- NaI (Fm-3m): DFT-PBEsol (remark: doubtful; without LO-TO splitting) ω_max(Γ) 127 cm-1 [observed: NaI (Fm-3m): highest zone-centre phonon 115 cm⁻¹ (film, far-infrared transmission)]
- ordered Cd0.5Zn0.5Se (R3m): MACE-MPA-0 (machine-learned potential) VRH shear modulus G 17.27 GPa, Young's modulus (Voigt–Reuss–Hill average) 46.07 GPa, energy relative to the P-4m2 phase 12.95 meV/atom
- Hf5CN4 (R-3m), +1.5% biaxial strain in the (0001) plane: DFT-PBEsol calculated band gap E_g 0.00 eV
- BiSbTe3 (Cm): DFT (LDA) (remark: doubtful: it includes the strain energy of another functional's geometry) energy difference ΔE with respect to the P2/m ordered configuration 0.708 meV/atom
- Mg2GeSiO6 (R3): DFT-r2SCAN average electron effective mass 0.42 mₑ
- TiSn3S2Se6 (P3m1), at 4.5 GPa: DFT-r2SCAN (remark: doubtful: the gap is so narrow that the bands may be crossed or inverted) calculated lowest direct bandgap 0.240 eV
- Cd7SSe2Te4 (Cm), +0.8% biaxial strain in the (001) plane: SevenNet-0 (machine-learned potential) E_strain 0.406 meV/atom, direction-averaged in-plane stress σ_ip (positive for tension) 0.247 GPa
- TiS2 (P-3m1): PBE+D3(BJ) electronic density of states near the Fermi level (within about 0.2 eV) 0.175 states/eV per atom, mean Fermi speed 3.334 10⁵ m/s
- NbMoSe4 (Cm), +1.5% uniaxial strain along [100]: GFN1-xTB (tight binding) electronic density of states near the Fermi level (within about 0.2 eV) 0.701 states/eV per atom, E_strain 0.850 meV/atom, uniaxial stress σ (positive in tension) 1.090 GPa
- Sr2BiTaO6 (Pmm2): DFT-PBEsol unit-cell edge length a 3.968 Å, lattice constant b 7.799 Å, lattice constant c 5.383 Å, calculated density 6.590 g cm⁻³, ⟨d_NN⟩ 2.089 Å
- TaV2N3 (P-6m2): DFT-r2SCAN (remark: doubtful) electronic density of states near the Fermi level (within about 0.2 eV) 0.090 states/eV per atom
- Cu2CoAl (P-3m1): PET-OMat-S (machine-learned potential) volume per atom 12.4 A^3/atom
- Tl3BiSbCl9 (P3m1): DFT-PBE directional harmonic mean hole mass ⟨1/m_h*⟩⁻¹ 0.882 mₑ
- Mg2VO4 (Fd-3m), spins alternating (001) planes: LAK maximum spin magnetic moment on a single atom 0.993 μB
- BaSrTi2O6 (P4/mmm), +0.75% uniaxial strain along [001]: rigid-ion Morse (force field) volume per atom 12.5 A^3/atom
- Mg3Zn5O8 (Cm), -1.5% biaxial strain in the (100) plane: DFT (LDA) directional harmonic mean hole mass ⟨1/m_h*⟩⁻¹ 0.687 mₑ